First-principles data

Task: estimate the DFT-PBEsol result for NiAs-type ScTe (P63/mmc) (+1.5% uniaxial strain along [11-20]).
Answer: calculated VBM–CBM gap 0.00 eV

Q: What does PBEsol+U give for IrNdSi₃ (#107)?
A: The net spin moment is 0.61 μ_B/atom.

Task: estimate the DFT-PBEsol result for CaMgMoO₆Sr (#216).
Answer: CBM effective mass 1.00 m_e

Q: What does MS-B86bl give for Mn5Fe3N2 (I4/mmm)?
A: The calculated VBM–CBM gap is 0.00 eV.

Task: estimate the optB88-vdW result for Mg3Sc4Ru (P4/mmm) (remark: doubtful: it includes the strain energy of another functional's geometry).
Answer: formation energy from the elements -0.22 eV per atom

Q: What does DFT-PBEsol give for MgAgCu2 (P4/mmm)?
A: The incompressibility is 107 GPa.

Task: estimate the MACE-MPA-0 (machine-learned potential) result for BaCa2Y (P4/mmm) (remark: doubtful: it relaxed to a cell whose proportions differ from the given one's by over 8%; without LO-TO splitting).
Answer: highest-frequency Γ mode without LO–TO splitting 138 1/cm

Q: What does PBEsol+DMFT give for CGaTi₂ (#160)?
A: The calculated VBM–CBM gap is 0.00 eV.

Experiment gives InN (F-43m) a highest zone-centre phonon of 457 cm⁻¹ (film, Raman scattering).
Task: estimate the GFN1-xTB (tight binding) result for wurtzite InN (P63mc) (-1.6% uniaxial strain along [11-20]) (remark: without LO-TO splitting).
Answer: highest-frequency Γ mode without LO–TO splitting 434 1/cm

Task: estimate the PET-OMAD-S (machine-learned potential) result for ordered Cd₀.₆Hg₀.₄Se (#160).
Answer: frequency of the lowest Γ-point optical mode (negative values denote imaginary frequencies) 17.91 1/cm

Q: What does DFT-PBEsol give for Ca₂CoNi₂ (#12) (remark: not the ground state)?
A: The longitudinal sound velocity vl (polycrystalline) is 5.039 km s⁻¹, the polycrystalline transverse sound velocity is 2.768 km s⁻¹ and the Debye temperature from elastic constants is 355.1 K.

Task: estimate the rVV10 result for Y2OS2 (Cmc21).
Answer: Debye temperature from elastic constants 387.8 K

When HfSe2 (phase not stated) at ambient pressure is measured, the band gap is 1.13 eV (single crystal, 298 K, indirect, E perpendicular to c, optical transmission).
Q: What does HSE06+D3 give for HfSe₂ (hafnium diselenide) (#166) (at 4 GPa) (remark: doubtful: two programs disagree under rev-vdW-DF2)?
A: The calculated VBM–CBM gap is 0.56 eV.

Q: What does DFT (LDA) give for AgGaSr₂ (#38)?
A: The DOS within ~0.2 eV of EF is 0.759 states/eV per atom, the average electron speed at the Fermi level is 3.913 10⁵ m/s, the unscreened plasma energy averaged over polarisation directions is 3.792 eV and the product of resistivity and electron mean free path, averaged over directions is 16.96 10⁻¹⁶ Ω m².

Task: estimate the r2SCAN+SOC result for CaHfCu4Al2 (P-6m2).
Answer: DOS within ~0.2 eV of EF 0.435 states/eV per atom

Task: estimate the optB88-vdW result for C₄Si₄SnTa (#156) (remark: doubtful: it includes the strain energy of another functional's geometry).
Answer: formation energy from the elements 0.19 eV per atom